1. FeRu3 (I4/mmm): r2SCAN meta-GGA (remark: not the ground state) elastic stiffness constant C12 184.2 GPa, elastic stiffness constant C13 233.1 GPa, elastic stiffness constant C33 357.9 GPa, elastic stiffness constant C44 181.1 GPa, largest single-site spin moment (m_max) 2.832 μB, Poisson's ratio (Voigt–Reuss–Hill average) 0.298
2. MoTaNb4Zr2Ge4 (I4mm, #107): r2SCAN meta-GGA volume 17.6 A^3/atom
3. D03-ordered triiron aluminide, uniaxial strain ε = -2.4% along [111]: HSE06 hybrid DFT (remark: doubtful: the cells may be in different spin or electronic states, so their differences needn't come from the stated change) magnetization M 2.07 μB per atom; vs experiment: unstrained Fe3Al (Fm-3m): saturation moment per atom 1.3 μB
4. Sc6As4TeS (C2/m), +2% uniaxial strain along [001], other dimensions held: r2SCAN meta-GGA nearest-neighbor distance averaged over all atoms 2.689 Å, d_min(As–first shell) 2.667 Å, longest As–neighbour distance in the first coordination sphere 2.797 Å
5. NbHfCGe (P-3m1, #164), under biaxial strain of -2.4% in the (11-20) plane: PET-OMat-S (machine-learned potential) volume 14.8 A^3/atom
6. Ru6TiSi5 (Cmmm, #65): WC electronic DOS in a window of about ±0.4 eV centered on the Fermi energy 0.204 states/eV per atom
7. Sc2Ir2Zn (Immm), on the lattice of Sc2Co2Zn: DFT-LDA electronic DOS in a window of about ±0.2 eV centered on the Fermi energy 0.573 states/eV per atom
8. hexagonal close-packed aluminum, at a pressure of 5 GPa: rSCAN (remark: doubtful: it includes the strain energy of another functional's geometry) enthalpy difference with respect to bcc -81.77 meV per atom
9. CuS2C2O6Cl6 (P-1, #2): DFT-LDA (remark: doubtful) formation energy -0.84 eV per atom
10. Hf2Zr2CN3 (P3m1), +3% biaxial strain in the (0001) plane: r2SCAN meta-GGA electronic DOS in a window of about ±0.2 eV centered on the Fermi energy 0.242 states/eV per atom, mean in-plane stress (negative in compression) 16.95 GPa
11. VZrS4 (I-4): r2SCAN meta-GGA formation energy -1.10 eV per atom
12. Cd3SnSTe3 (P3m1, #156), under biaxial strain of -0.8% in the (11-20) plane: SevenNet-0 (machine-learned potential) E_strain 0.367 meV per atom, mean in-plane stress (negative in compression) -0.211 GPa
13. Ti2ZrHfO8 (Cm, #8), under biaxial strain of -0.8% in the (001) plane: GGA-PBEsol electron effective mass m* 0.82 mₑ
14. Pd5IrSi3 (I-4m2, #119): HSE06 hybrid DFT formation energy -0.78 eV per atom
15. hexagonal SnNi3, at a pressure of 4 GPa: GGA-PBEsol volume 12.2 A^3/atom; vs experiment: SnNi3 (P63/mmc) at ambient pressure: volume 12.89 Å³/atom (diffraction)
16. PbTh (R-3m, #166): HSE06 hybrid DFT theoretical electronic band gap 0.00 eV